Computed values

[PBE] ordered Mg2Ge0.5Si0.5O4 (P3m1), neutral Mg monovacancy (V(Mg)) (site 1 of 2), 28 atoms per supercell: calculated largest eigenvalue gap in the neighborhood of the Fermi level = 3.581 eV, calculated E_LUMO − E_HOMO = 0.000 eV
[PBE] ordered Ga0.5Al0.5N (P3m1), neutral Al monovacancy (V(Al)) (site 2 of 3), 48 atoms per supercell (remark: doubtful: the moment doesn't fit the electron count, so bands are partly filled on this k-mesh): calculated largest eigenvalue gap in the neighborhood of the Fermi level = 0.974 eV, calculated E_LUMO − E_HOMO = 0.000 eV
[PBE] ordered Sn0.125Si0.875C (Pm), neutral C antisite on the Si site (C(Si)) (site 5 of 7), 32 atoms per supercell: calculated largest eigenvalue gap in the neighborhood of the Fermi level = 1.313 eV, calculated E_LUMO − E_HOMO = 1.313 eV
[PBEsol0] SrCu2O2 (I41/amd), N substituting for O, 25% N (remark: doubtful): calculated largest eigenvalue gap in the neighborhood of the Fermi level = 1.447 eV [measured: undoped SrCu2O2 (I41/amd): band gap 3.3 eV]
[HSEsol] Bi1 Sb1 Se3, Se-site P (P(Se)) (next to 3 Sb) in a sheet, 1-in-21 replacement: calculated largest eigenvalue gap in the neighborhood of the Fermi level = 0.764 eV, calculated E_LUMO − E_HOMO = 0.108 eV, total spin magnetic moment of the cell = 1 Bohr magnetons, maximum site-projected spin moment = 0.095 Bohr magnetons
[PBEsol] matlockite-type SrFBr (P4/nmm), Br-site Te (Te(Br)), 1-in-8 replacement: calculated largest eigenvalue gap in the neighborhood of the Fermi level = 3.607 eV, calculated E_LUMO − E_HOMO = 0.000 eV
[r²SCAN] BSb, neutral Sb vacancy in a sheet, 32-atom cell: calculated largest eigenvalue gap in the neighborhood of the Fermi level = 0.305 eV, calculated E_LUMO − E_HOMO = 0.000 eV
[r²SCAN] zincblende Si0.5Ge0.5 (F-43m), Ge-site As (As(Ge)), 1-in-16 replacement: calculated largest eigenvalue gap in the neighborhood of the Fermi level = 0.684 eV, calculated E_LUMO − E_HOMO = 0.000 eV [measured: Si0.5Ge0.5 (alloy, amorphous): optical gap 1.45 eV (film, hydrogenated a-Si,Ge:H, about 50 at.% Ge, glow discharge, Tauc plot)]
[LDA] I1 Li4 N1 (R-3m), neutral I monovacancy (V(I)), 24 atoms per supercell (remark: doubtful): calculated largest eigenvalue gap in the neighborhood of the Fermi level = 0.209 eV
[PBEsol] SiGe5N8 (Pm): calculated largest eigenvalue gap in the neighborhood of the Fermi level = 2.522 eV, calculated E_LUMO − E_HOMO = 2.522 eV
[HSE06@PBE] ordered InGa0.5Al0.5O3 (P-6m2), neutral Al antisite on the In site (Al(In)), 40 atoms per supercell: calculated largest eigenvalue gap in the neighborhood of the Fermi level = 3.334 eV, calculated E_LUMO − E_HOMO = 3.334 eV
[PBEsol] Al1 H3 (Pnnm), neutral H monovacancy (V(H)) (site 2 of 4), 48 atoms per supercell: calculated largest eigenvalue gap in the neighborhood of the Fermi level = 1.672 eV, calculated E_LUMO − E_HOMO = 0.605 eV [measured: undoped Al1 H3 (R-3c): optical gap 3.72 eV (powder, UV-vis diffuse reflectance absorption edge)]
[r²SCAN] B2NP (P3m1): calculated largest eigenvalue gap in the neighborhood of the Fermi level = 0.645 eV, calculated E_LUMO − E_HOMO = 0.645 eV
[PBEsol+D3(BJ)] Al1 In1 O3 (P63/mmc), neutral interstitial Al (Al(i)), 30 atoms per supercell: calculated largest eigenvalue gap in the neighborhood of the Fermi level = 1.525 eV, calculated E_LUMO − E_HOMO = 0.000 eV
[HSE06] TiO2 (C2): calculated largest eigenvalue gap in the neighborhood of the Fermi level = 5.224 eV, calculated E_LUMO − E_HOMO = 5.224 eV [measured: TiO2 (phase not stated): band gap 3.1 eV (approximate)]
[PBE0@PBE] ordered Ge0.1Si0.9 (I-4), neutral Si antisite on the Ge site (Si(Ge)), 40 atoms per supercell: calculated largest eigenvalue gap in the neighborhood of the Fermi level = 1.724 eV, calculated E_LUMO − E_HOMO = 1.724 eV
[LDA] Ba3SnS5 (I4/mcm), neutral Ba vacancy (8-fold site), 36-atom cell (remark: doubtful: the moment doesn't fit the electron count, so bands are partly filled on this k-mesh): calculated largest eigenvalue gap in the neighborhood of the Fermi level = 1.659 eV, calculated E_LUMO − E_HOMO = 0.000 eV
[HSE06@PBE] C3 Ge1 O8 (C2), O-site N (N(O)) (site 4 of 4), 12.5% N substitution: calculated largest eigenvalue gap in the neighborhood of the Fermi level = 2.682 eV, calculated E_LUMO − E_HOMO = 2.608 eV, total spin magnetic moment of the cell = 1 Bohr magnetons, maximum site-projected spin moment = 0.304 Bohr magnetons
[HSE06] ordered Hf0.5Zr0.5GeO4 (I-4): calculated largest eigenvalue gap in the neighborhood of the Fermi level = 5.708 eV, calculated E_LUMO − E_HOMO = 5.708 eV
[LDA] Se4 Tl3 V1 (I-43m), Se-site As (As(Se)), 12.5% As substitution: calculated largest eigenvalue gap in the neighborhood of the Fermi level = 0.760 eV, calculated E_LUMO − E_HOMO = 0.000 eV
[optB86b-vdW] stishovite (SiO2) (P42/mnm), F substituting for O, 6.25% F: calculated largest eigenvalue gap in the neighborhood of the Fermi level = 4.374 eV, calculated E_LUMO − E_HOMO = 0.000 eV [measured: undoped SiO2 (P42/mnm): optical gap 8.75 eV (single crystal, 290 K, optical absorption threshold)]
[HSE06] O4 Sc1 Ta1 (C2/c), neutral O monovacancy (V(O)) (4-fold site), 24 atoms per supercell: calculated largest eigenvalue gap in the neighborhood of the Fermi level = 2.986 eV, calculated E_LUMO − E_HOMO = 2.061 eV
[HSE06] ordered Sc0.5In0.5N (Pmm2), neutral Sc antisite on the In site (Sc(In)) (site 1 of 3), 24 atoms per supercell: calculated largest eigenvalue gap in the neighborhood of the Fermi level = 2.437 eV, calculated E_LUMO − E_HOMO = 2.437 eV
[PBE+D3(BJ)] Hf1 Se2 (P-3m1), Se-site N (N(Se)), 5.56% N-doped, under -0.5% (0001) epitaxial strain: calculated largest eigenvalue gap in the neighborhood of the Fermi level = 0.426 eV, calculated E_LUMO − E_HOMO = 0.000 eV [measured: undoped Hf1 Se2 (P-3m1): band gap 1.1 eV]
[PBEsol] Al1 O3 Sc1 (R3c): calculated largest eigenvalue gap in the neighborhood of the Fermi level = 4.760 eV, calculated E_LUMO − E_HOMO = 4.760 eV
[rev-vdW-DF2] ordered W0.5Mo0.5SeTe (P3m1), Te-site Sb (Sb(Te)) (site 2 of 4), 8.33% Sb substitution: calculated largest eigenvalue gap in the neighborhood of the Fermi level = 0.293 eV, calculated E_LUMO − E_HOMO = 0.000 eV
[PBE+D3] Ga2SeS, sheet: calculated largest eigenvalue gap in the neighborhood of the Fermi level = 2.002 eV, calculated E_LUMO − E_HOMO = 2.002 eV
[HSE06] Ge1 Li2 Pb1 S4 (I-42m): calculated largest eigenvalue gap in the neighborhood of the Fermi level = 3.033 eV, calculated E_LUMO − E_HOMO = 3.033 eV [measured: optical gap 2.41 eV (reported as an indirect gap, at an unstated temperature)]
[HSE06@PBE] Ga5PAs4 (I-4): calculated largest eigenvalue gap in the neighborhood of the Fermi level = 1.763 eV, calculated E_LUMO − E_HOMO = 1.763 eV [measured: GaP0.2As0.8 (alloy, F-43m): band gap 1.65 eV (300 K, direct, electroreflectance)]
[LDA] InGaSSe (P-6m2), neutral In-on-Ga antisite, 32-atom cell: calculated largest eigenvalue gap in the neighborhood of the Fermi level = 0.610 eV, calculated E_LUMO − E_HOMO = 0.610 eV
[PBEsol] C2 Si1 Ti1 (P3m1), Si-site vanadium (site 2 of 2), doped with 25% vanadium, biaxially strained by +2% in the ordered crystal's own (0001) plane (remark: doubtful: the moment doesn't fit the electron count, so bands are partly filled on this k-mesh): calculated largest eigenvalue gap in the neighborhood of the Fermi level = 0.590 eV, calculated E_LUMO − E_HOMO = 0.000 eV
[optB88-vdW] ordered GaTe0.25Se0.25S0.5 (P3m1), neutral Ga monovacancy (V(Ga)) (site 2 of 4), 32 atoms per supercell: calculated largest eigenvalue gap in the neighborhood of the Fermi level = 0.258 eV, calculated E_LUMO − E_HOMO = 0.000 eV